With HSEsol, we obtain for BaB6 in Pm-3m a volume of 10.9 Å³ per atom. As measured, it has a volume of 11.11 Å³/atom (diffraction). Calculations on Li2Pd3B in P4332 with r2SCAN+D4 yield a lattice constant a of 6.749 Å. When it is measured, a = 6.753 Å. With MS2, we obtain for normal spinel MgAl$_{2}$O$_{4}$ an energy of formation of -3.10 eV per atom. As measured, it has a formation enthalpy of -2303.6 kJ/mol, or -3.4107 eV/atom (spinel, 298 K). Calculations on Bi$_{2}$Mo$_{3}$O$_{12}$ (bismuth molybdenum oxide) in P2$_{1}$/c, monoclinic with RPBE (remark: it relaxed far from the starting structure; of the electrons alone, at long wavelengths) yield a refractive index of 1.93 and a birefringence of 0.422. Calculations on Sr$_{2}$SnS$_{3}$F$_{2}$ in Pnma, orthorhombic with vdW-DF3-opt2 yield a lattice constant a of 5.921 Å, a lattice constant b of 18.905 Å and a lattice constant c of 5.905 Å. Measurements on Sr2SnS3F2 (Pnma) find a = 5.936, b = 18.842, c = 5.949 Å (diffraction, on the paper's own axes). With AM05, we obtain for scheelite-type SrMoO$_{4}$ a longitudinal speed of sound of 4.81 km/s, a transverse speed of sound of 2.61 km/s and a Debye temperature of 353 K. When it is measured, the longitudinal speed of sound is 5.079 km/s (Hill average from single-crystal elastic constants, ultrasonic pulse), the transverse speed of sound is 2.712 km/s (Hill average from single-crystal elastic constants, ultrasonic pulse) and the Debye temperature is 373 K (calorimetric, relaxation calorimetry). Calculations on alpha-quartz GeO$_{2}$ with revPBE+D3 yield an energy of formation of -1.54 eV per atom. Experiment gives GeO2 (P3121) a formation enthalpy of -550 kJ/mol (298 K, thermochemical tables). Calculations on La4Cu6MnS10 in P-1 (on the r2SCAN structure) with r2SCANh yield a theoretical band gap of 2.42 eV. With PET-OMATPES (a learned potential that was trained on r2SCAN), at its own relaxed structure and not DFT's, we obtain for YAu$_{3}$ intermetallic in Pmmn, orthorhombic an energy of formation of -0.77 eV per atom. Calculations on BiTeCl in P6$_{3}$mc, hexagonal with r2SCAN+rVV10, corrected for spin-orbit coupling yield a theoretical least direct gap of 0.64 eV. When BiTeCl (P63mc) is measured, the band gap is 0.7 eV (polar hexagonal layered, optical spectroscopy). Calculations on CsCl-type CsBr with r2SCAN+D3 yield a highest phonon at Γ with LO-TO splitting of 113 cm⁻¹ and a LO phonon at Γ of 113 cm⁻¹. In the lab, it shows a zone-centre LO phonon of 116 cm⁻¹. Calculations on zinc-blende BP with revPBE yield an isotropic shear modulus of 159 GPa, an isotropic Young's modulus of 357 GPa, an isotropic Poisson's ratio of 0.121, an elastic constant C11 of 332 GPa, an elastic constant C12 of 69.3 GPa and an elastic constant C13 of 69.3 GPa. Experimentally, BP (F-43m) has a shear modulus of 136 GPa, a Young's modulus of 324 GPa, a Poisson's ratio of 0.19, a C11 of 354 GPa (single crystal, picosecond interferometry at room temperature) and a C12 of 100 GPa (zincblende, 298 K, Brillouin scattering). Calculations on corundum-type Cr$_{2}$O$_{3}$ with PBE0 yield an energy of formation of -2.36 eV per atom. Experimentally, it has a formation enthalpy of -1141 kJ/mol (trigonal). With revPBE, we obtain for AlB2-type CrB2 in P6/mmm a longitudinal speed of sound of 9.62 km/s, a transverse speed of sound of 5.91 km/s and a Debye temperature of 971 K. Experiment gives it a Debye temperature of 726 K. Calculations on γ′-Ni$_{3}$Al in Pm$\bar{3}$m, cubic with revPBE yield a lattice constant a of 3.589 Å. In experiments on it, a = 3.561 Å (L1_2). Calculations on Rb$_{3}$Sb$_{2}$Br$_{9}$ in P$\bar{3}$m1, trigonal with HSE06+D3 yield a lattice constant a of 7.694 Å and a lattice constant c of 9.534 Å. In experiments on Rb3Sb2Br9 (P-3m1), a = 7.939, c = 9.718 Å (diffraction). With MS2, we obtain for YPtSb in F-43m a lattice constant a of 6.548 Å. Measurements on it find a = 6.532 Å (powder). With LAK, we obtain for wakefieldite-(Nd) (NdVO$_{4}$) (remark: without LO-TO splitting) a top optical phonon of 897 cm⁻¹. When it is measured, the highest zone-centre phonon is 871 cm⁻¹ (zircon, single crystal, 298 K, A1g, highest Raman-active mode). With GGA-PBEsol, we obtain for cubic perovskite BaZrO$_{3}$ a lattice constant a of 4.182 Å. Experiment gives it a = 4.193 Å (cubic perovskite). With rVV10, we obtain for Ni$_{2}$B (nickel boride) in I4/mcm, tetragonal a lattice constant a of 4.995 Å and a lattice constant c of 4.285 Å. Experimentally, it has a = 4.98, c = 4.24 Å (CuAl2 type (C16)). With r2SCAN+D3, we obtain for FeB-type ZrSi an energy of formation of -1.02 eV per atom. As measured, it has a formation enthalpy of -37 kcal/mol, or -0.802 eV/atom (FeB type, 298 K). With r2SCANh, we obtain for CsLaP$_{4}$O$_{12}$ in P2$_{1}$, monoclinic (geometry: r2SCAN) a theoretical band gap of 6.97 eV. Calculations on FeB-type YNi in Pnma, orthorhombic with r²SCAN yield an energy of formation of -0.39 eV per atom. With BLYP, we obtain for rutile ZnF$_{2}$ (remark: of the electrons alone, at long wavelengths) a refractive index of 1.60 and a birefringence of 0.0371. In experiments on it, the refractive index is 1.497 (rutile, single crystal). Calculations on B1 CaSe with vdW-DF3-opt2 yield a theoretical band gap of 1.94 eV. In the lab, it shows a band gap of 3.85 eV (NaCl type, single crystal, 2 K, indirect, X conduction band to Γ valence band). With B3LYP, we obtain for EuB$_{6}$ (europium boride) in Pm$\bar{3}$m, cubic a theoretical band gap of 0.00 eV. Calculations on LiGaO$_{2}$ (lithium gallium oxide) in Pna2$_{1}$, orthorhombic with HSE06 yield a theoretical band gap of 5.05 eV. As measured, it has a band gap of 5.6 eV (orthorhombic). Calculations on cubic Zr$_{3}$N$_{4}$ with r2SCANh yield a theoretical band gap of 1.59 eV. When it is measured, the band gap is 1.6 eV (cubic (c-Zr3N4)). Calculations on geversite (PtSb$_{2}$) (geometry: r2SCAN) with PBEsol-1/2 yield a theoretical band gap of 0.00 eV. Experiment gives it a band gap of 0.11 eV (single crystal, thermal gap, from intrinsic region 120-300 K, resistivity vs temperature). Calculations on Heusler Co$_{2}$VGa with vdW-DF3-opt2 yield a lattice constant a of 5.719 Å. Experiment gives it a = 5.786 Å (298 K). Calculations on perovskite NdScO$_{3}$ with r²SCAN yield a volume of 13.0 Å³ per atom. In the lab, NdScO3 (Pnma) shows a volume of 12.91 Å³/atom (diffraction). With revPBE, we obtain for L10 MnPt an energy of formation of -0.54 eV per atom.